{"formula": "monoclinic LaYO₄", "sg": "P2₁/m", "xc": "HSE06", "calculated band gap [eV]": 5.2}
{"formula": "triclinic Nb₅La₆SiO₂₄", "sg": "P1̄", "xc": "r²SCAN", "formation energy [eV/atom]": -3.3}
{"formula": "orthorhombic Al₆Dy₅LaO₁₈", "sg": "Pmc2₁", "xc": "r²SCAN", "shear modulus [GPa]": 126, "Young's modulus [GPa]": 314}
{"formula": "cubic SnCs₄S₄", "sg": "P4̄3n", "xc": "HSE06", "calculated least direct gap [eV]": 3.64, "calculated band gap with spin-orbit coupling [eV]": 3.63}
{"formula": "cubic TiSi₁₅C₁₆ (110)", "sg": "I4̄3m", "xc": "r²SCAN", "adsorption energy of N2 by r2SCAN [eV]": -0.60}
{"formula": "trigonal ThCa₂₆C₂₇Se₉", "sg": "P3m1", "xc": "HSE06", "formation energy [eV/atom]": -0.6}
{"formula": "monoclinic AlGaO₃ (100)", "sg": "P2₁/m", "case": "slab: large", "xc": "the study of adsorption in HSE06+D4 (starting from r2SCAN's structures)", "adsorption energy of F by HSE06+D4 [eV]": 2.84}
{"formula": "hexagonal ordered Hf₀.₂₅Ti₀.₇₅N (101̄0)", "sg": "P6₃/mmc", "xc": "r²SCAN", "surface energy [J/m2]": 2.0}
{"formula": "cubic ordered NiIn₀.₅Al₀.₅", "sg": "Fm3̄m", "xc": "r²SCAN", "density [g/cm³]": 7.98, "energy above competing phases [meV/atom]": 130, "cohesive energy [eV/atom]": 4.14, "states at Fermi level [per eV per atom]": 0.41}
{"formula": "Ruddlesden-Popper TiSr₂O₄", "sg": "I4/mmm", "xc": "HSE06", "calculated least direct gap [eV]": 3.72, "calculated band gap with spin-orbit coupling [eV]": 3.54, "measured": "band gap = 3.46 eV (K2MgF4-type layered perovskite, powder, diffuse reflectance spectroscopy)"}
{"formula": "orthorhombic VCuRb₂Te₂Se₂", "sg": "Fdd2", "xc": "HSE06", "calculated least direct gap [eV]": 1.58}
{"formula": "triclinic SnHf₇O₁₆", "sg": "P1", "case": "vacancy on the O sublattice", "xc": "the study of a defect in HSE06 (with r2SCAN's lattice and size correction)", "defect's donor level by HSE06, below the conduction-band bottom [eV]": 2.36, "distance of the anion vacancy's deepest level from a band edge, by HSE06 [eV]": 2.36}
{"formula": "monoclinic CuLiSb₂S₄", "sg": "Pm", "xc": "r²SCAN", "density [g/cm³]": 4.28, "energy above competing phases [meV/atom]": 87, "cohesive energy [eV/atom]": 3.25}
{"formula": "Li2Hf6Os5Cu2Sb6", "sg": "C2", "case": "(100) surface", "xc": "r²SCAN", "work function [eV]": 3.8}
{"formula": "orthorhombic Sc₃Gd₂Rb₅O₁₀", "sg": "Cmcm", "xc": "r2SCAN+rVV10", "largest atomic moment [μB]": 6.84, "magnetisation [T]": 0.00, "lead of parallel spins over the best other order [meV per magnetic atom]": -2}
{"formula": "rhombohedral Ba₂PI (0001)", "sg": "R3̄m", "xc": "r2SCAN+rVV10", "surface energy [J/m2]": 0.4}